Simulation summary

Compound, Space group, Method, Volume [A^3/atom], expt.
TmRh3B2 (thulium rhodium boride), P6/mmm, r2SCAN, 12.9, -
TiTa2B6 (titanium tantalum boride), P6/mmm, r2SCAN, 8.9, -
La2GdGaO6, Cmc21, r2SCAN, 15.2, -
La3Cu2Si4 (lanthanum copper silicide), P-62m, r2SCAN, 21.5, -
ThEu2O4Se, P4/mmm, r2SCAN, 17.5, -
AgBiP2S6, P-1, HSE06+D3, 20.7, "volume 21.67 Å³/atom (293 K, diffraction)"
W5Si3, I4/mcm, r2SCAN, 14.3, -
ThAuAl intermetallic, P-62m, r²SCAN+rVV10, 22.4, -
TaO(PO4) (tantalum oxyphosphate), P4/nmm, PBEsol, 11.9, TaO(PO4) (P21/c): volume 14.08 Å³/atom (diffraction)
SnBr2F2, I4/mmm, rev-vdW-DF2, 26.4, -
Sc3Zr, I4/mmm, PBE, 23.9, -
TiZn intermetallic, P4/mmm, r2SCAN, 15.4, -